Computed values

Formula  Symmetry  Case  experiment  Theory  Volume [Å³ per atom]
tetragonal Pb4Ga4GeS12  P-42_1c  +2.4% biaxial strain in the (001) plane  unstrained Pb4Ga4GeS12 (P-421c): volume 23.43 Å³/atom (293 K, diffraction)  r2SCAN  24.9
monoclinic Ni2Ag2Cu3Al3  Cm  at 3 GPa  -  EAM (force field)  14.6
trigonal Ni2PdCuSn4  P-3m1  -  -  PBEsol  17.8
monoclinic Ag2SbF8  C2/m  -  -  r2SCAN+D3(BJ)  14.2
tetragonal AlHf2NbO8  I-4m2  -0.8% biaxial strain in the (001) plane  -  AM05  11.8
monoclinic InSe  C2/m  -  -  optPBE-vdW  28.9
monoclinic Pd2Cd  C2/m  -  -  BEEF-vdW  17.3
trigonal Fe3CoPdMn  P3m1  at 10 GPa  -  PBEsol  11.2
tetragonal NbS  P4/nmm  -  NbS (P-6m2): volume 15.55 Å³/atom (diffraction)  PBEsol  15.3
orthorhombic Lu2Cu2SrPbS6  Amm2  -1.5% uniaxial strain along [100]  -  HSE06  21.0
Sn4Ge5Si5  R3m  +1% biaxial strain in the (0001) plane  -  PBEsol  25.3
InAlWSe6  P-31c  -  -  PBEsol  22.8
tetragonal CuGa2SbSe2  I-4m2  -  -  r2SCAN  24.2
rhombohedral Sr2CoGe  R3m  -  -  r2SCAN+rVV10  30.3
PtFe6Ni7  P4/mmm  -  -  PET-OMat-S (machine-learned potential)  11.6
tetragonal ordered Sr0.5Ca0.5Te2  P4/nbm  -0.8% uniaxial strain along [110]  -  HSE06  32.9